Calculated properties

At the MACE-MPA-0 (machine-learned potential) level, CaZn (space group Cmcm, #63) (remark: without LO-TO splitting) shows a highest Γ-point phonon frequency of 164 cm^-1. In experiments on SiS2 (bulk chain structure of edge-sharing tetrahedra, Ibam), the highest zone-centre phonon is 630 cm⁻¹ (Raman). At the HSE06+D3 level, HP1-silicon disulfide (remark: without LO-TO splitting) shows a highest Γ-point phonon frequency of 617 cm^-1.